First-principles data

In experiments on Mg3As2 (Ia-3), the volume is 23.43 Å³/atom (diffraction). When magnesium arsenide (Mg<sub>3</sub>As<sub>2</sub>) in Ia-3, #206 is calculated with r2SCAN meta-GGA, the volume per atom is 23.5 Å^3/atom.

Measurements on CaMgSn (Pnma) find a volume of 26.68 Å³/atom (diffraction). When the Ca-Mg-Sn compound CaMgSn in Pnma, #62 is calculated with r2SCAN meta-GGA, the volume per atom is 26.9 Å^3/atom.

In the lab, SrSe (Fm-3m) shows a volume of 30.23 Å³/atom (diffraction). When SrSe in F-43m is calculated with r2SCAN+rVV10, the volume per atom is 41.0 Å^3/atom.

When indium selenide (InSe<sub>3</sub>) in P1, #1 is calculated with rev-vdW-DF2, the volume per atom is 28.8 Å^3/atom.

When Mg2CdO3 in P-3m1 is calculated with HSE06 hybrid DFT, the volume per atom is 10.5 Å^3/atom.

When Nd2Ni2Cd (P4/mbm) is measured, the volume is 21.33 Å³/atom (diffraction). We ran r2SCAN meta-GGA on the Nd-Ni-Cd compound Nd<sub>2</sub>Ni<sub>2</sub>Cd in P4/mbm, #127 and found that its volume per atom is 21.4 Å^3/atom.

When Mg<sub>2</sub>TeSe in R3m, #160 is calculated with HSE06+D3, the volume per atom is 28.4 Å^3/atom.

We ran r2SCAN meta-GGA on ZnSiAsP in I2<sub>1</sub>2<sub>1</sub>2<sub>1</sub>, #24 and found that its volume per atom is 20.1 Å^3/atom.

We ran r2SCAN meta-GGA on calcium nickel silicide (Ca<sub>2</sub>NiSi) in P-3m1, #164 (ISPIN = 1) and found that its volume per atom is 23.4 Å^3/atom.

We ran r2SCAN meta-GGA on zinc manganese oxide (ZnMnO<sub>3</sub>) in R-3, #148 and found that its volume per atom is 9.7 Å^3/atom.

We ran r2SCAN meta-GGA on TlBrF in P4/mbm, #127 and found that its volume per atom is 26.6 Å^3/atom.

When cobalt gallium germanide (Co<sub>2</sub>Ga<sub>2</sub>Ge) in P-3m1, #164 is calculated with r2SCAN+rVV10, the volume per atom is 13.2 Å^3/atom.

We ran r2SCAN meta-GGA on Co2Si3 in Pcca and found that its volume per atom is 11.7 Å^3/atom.

We ran r2SCAN meta-GGA on full-Heusler ScAu<sub>2</sub>Al and found that its volume per atom is 17.6 Å^3/atom.

We ran DFT (PBEsol) on zirconium cobalt silicide (ZrCo<sub>2</sub>Si<sub>2</sub>) in I4/mmm, #139 and found that its volume per atom is 13.1 Å^3/atom.

When lithium platinum germanide (Li<sub>2</sub>Pt<sub>3</sub>Ge) in P4<sub>3</sub>32, #212 is calculated with r2SCAN meta-GGA, the volume per atom is 16.2 Å^3/atom.